Computed values

Q: What does r²SCAN+rVV10 give for Ba2Sc2O5 [Ima2]?
A: The volume is 16.1 Å³/atom.

Q: What does DFT (r2SCAN) give for YNbO2(SeO3)2 [Cmce]?
A: The volume is 13.6 Å³/atom.

Task: estimate the DFT-LDA result for MnP-type IrSi [Pnma].
Answer: volume 13.8 Å³/atom
Experiment gives it a volume of 13.99 Å³/atom (diffraction).

Task: estimate the vdW-DF3-opt2 result for ZnSb4Te7 [P-3m1].
Answer: volume 30.9 Å³/atom

Task: estimate the DFT (r2SCAN) result for AuHg [P6_3/mmc].
Answer: volume 23.0 Å³/atom

Q: What does rev-vdW-DF2 give for Hf3Te2 [I4/mmm]?
A: The volume is 24.5 Å³/atom.

Task: estimate the r²SCAN+rVV10 result for InSiTe3 [P-31m].
Answer: volume 31.4 Å³/atom

Q: What does r²SCAN+rVV10 give for Ba3CaGe2 [Ibam]?
A: The volume is 36.9 Å³/atom.

Task: estimate the DFT (r2SCAN) result for CaFe31 [Fm-3m].
Answer: volume 12.2 Å³/atom

Task: estimate the DFT (r2SCAN) result for TbNiGe [Pnma].
Answer: volume 17.7 Å³/atom

Task: estimate the r²SCAN+D4 result for HfTeSe [P3m1].
Answer: volume 28.6 Å³/atom

Task: estimate the r²SCAN+U result for Dy2FeSbO7 [Imma].
Answer: volume 12.2 Å³/atom

Q: What does r²SCAN+rVV10 give for Ti3CrCo2 [P-3m1]?
A: The volume is 13.3 Å³/atom.

Q: What does B3LYP give for Ba8Sr7Bi8MgIn8O48 [P1]?
A: The volume is 15.0 Å³/atom.

Task: estimate the hybrid DFT (HSE06) result for LuAuO2 [R-3m].
Answer: volume 15.8 Å³/atom

Task: estimate the r²SCAN+rVV10 result for CdInPS [R3m].
Answer: volume 25.3 Å³/atom